Crystal & Space group & Case & Theory & Remark & Result & measured \\
\hline
ZrTiO4 & I-4m2 & - & HSE06 hybrid DFT & - & calculated direct gap Eg,dir 4.155 eV & ZrTiO4 (alloy, Pbcn): band gap 3.65 eV (diffuse reflectance at room temperature) \\
tetragonal Sc2LaS4Br & P4/mmm & - & DFT (PBE) & without LO-TO splitting & highest phonon wavenumber at q = 0 (without LO–TO splitting) 300 cm-1 & - \\
TaS2 & - & sheet, on the lattice of TaSe2 & r2SCAN meta-GGA & - & DOS within ~0.2 eV of EF 0.632 states/eV per atom & - \\
Sn2VS6 & - & freestanding sheet, +2% biaxial strain in its plane & WC & doubtful & calculated E_gap 0.00 eV & - \\
orthorhombic Cd4Se2STe & Pmm2 & +3% uniaxial strain along [100], other dimensions held & r2SCAN meta-GGA & doubtful & mh* (harmonic average over directions) 0.256 m_0 & - \\
moissanite-6H (SiC) & - & +1% biaxial strain in the (0001) plane & DFT (PBEsol) & - & mh* (harmonic average over directions) 0.618 m_0; strain energy per atom 3.718 meV per atom; average in-plane stress (tensile positive) 5.719 GPa & unstrained SiC (6H, P63mc): hole mass 1 m_e \\
trigonal AlZnLiF6 & P312 & - & DFT (PBE) & - & mh* (harmonic average over directions) 2.081 m_0 & - \\
cubic TaPb2FeO6 & Fm-3m & - & LAK & not the ground state & net magnetic moment μ 0.50 Bohr magnetons per atom & - \\
monoclinic PtPdTi2Si4 & Pm & - & MS2 & doubtful: it includes the strain energy of another functional's geometry & ΔEf -0.41 eV per atom & - \\
monoclinic W4Se7Te & Pm & +0.8% biaxial strain in the (001) plane & GFN1-xTB (tight binding) & - & cell volume per atom 19.1 Å³ per atom & - \\
SnS2 & - & freestanding sheet & DFT (PBEsol) & - & me* 0.37 m_0 & - \\
Pb6OS5 & C2/m & - & DFT (PBE) & doubtful & me* 0.13 m_0 & - \\
tetragonal Al5PAs4 & I-4 & - & DFT (PBEsol) & - & lowest q = 0 optical phonon frequency ν_opt (minus sign if imaginary) 110.8 cm-1 & - \\
ReMo2NbS8 & - & freestanding sheet, +2% biaxial strain in its plane & HSE06 hybrid DFT & - & electron affinity 4.60 eV & - \\
spinel Co2SiO4 & - & -3% biaxial strain in the (001) plane & rigid-ion Morse (force field) & - & strain energy per atom 17.80 meV per atom; average in-plane stress (tensile positive) -10.44 GPa & - \\
PbBiO2Cl & Cmcm & -1% biaxial strain in the (100) plane & DFT (PBE) & - & cell volume per atom 20.6 Å³ per atom & unstrained PbBiO2Cl (Cmcm): volume 19.49 Å³/atom (diffraction) \\